1. PdAg (No. 129): DFT-PBEsol ΔH_f -0.04 eV atom⁻¹
2. scheelite-type HfSiO4: DFT-r2SCAN ΔH_f -3.38 eV atom⁻¹ [measured: HfSiO4 (hafnon (zircon structure), I41/amd): formation enthalpy -2050.6 kJ/mol (298 K, drop solution calorimetry)]
3. LiTlC4 (Immm): r2SCAN+rVV10 ΔH_f 0.03 eV atom⁻¹
4. Ti2CN (No. 123): DFT-r2SCAN ΔH_f -1.50 eV atom⁻¹
5. Re2Pt2B (No. 194): DFT-r2SCAN ΔH_f -0.20 eV atom⁻¹
6. Li2NiSi (No. 129): DFT-r2SCAN ΔH_f -0.37 eV atom⁻¹
7. RbFeSe2 (No. 122): r2SCAN+rVV10 ΔH_f -0.84 eV atom⁻¹
8. SrPd3B (No. 221): DFT-PBE ΔH_f -0.46 eV atom⁻¹
9. LiMg4Sb3 (No. 166): r2SCAN+rVV10 ΔH_f -0.56 eV atom⁻¹
10. Tl2MgSe2 (No. 115): r2SCAN+rVV10 ΔH_f -0.77 eV atom⁻¹
11. NbTcO6 (No. 146): vdW-DF-cx ΔH_f -1.87 eV atom⁻¹
12. BaSbTe2 (No. 123): DFT-PBEsol ΔH_f -0.76 eV atom⁻¹
13. Rb2Te3 (Pnma): DFT-r2SCAN ΔH_f -0.88 eV atom⁻¹
14. KInBr2 (No. 63): optB86b-vdW ΔH_f -1.24 eV atom⁻¹
15. KCuHfSe3 (Cmcm): r2SCAN+rVV10 ΔH_f -1.29 eV atom⁻¹
16. Sc2ReAg2 (No. 139): DFT-r2SCAN ΔH_f -0.18 eV atom⁻¹
17. Hf2TaAgCd (No. 107): DFT-r2SCAN ΔH_f -0.03 eV atom⁻¹
18. K2(BF4)F (No. 12), spin polarisation off: r2SCAN+rVV10 ΔH_f -3.14 eV atom⁻¹
19. CaTiO3 (No. 148): DFT-r2SCAN ΔH_f -3.40 eV atom⁻¹ [measured: CaTiO3 (Pnma): formation enthalpy -1661 kJ/mol, or -3.442 eV/atom (298 K, Kubaschewski's thermochemical tables)]
20. La3PbC (No. 221): DFT-r2SCAN ΔH_f -0.56 eV atom⁻¹
21. NaMnIO6 (No. 149): r2SCAN+U ΔH_f -1.23 eV atom⁻¹
22. ruthenarsenite (RuAs): r2SCAN+rVV10 ΔH_f -0.32 eV atom⁻¹
23. LaHSe (No. 194): DFT-r2SCAN ΔH_f -1.76 eV atom⁻¹
24. Pb2GaNbO6 (No. 146): DFT-r2SCAN ΔH_f -2.05 eV atom⁻¹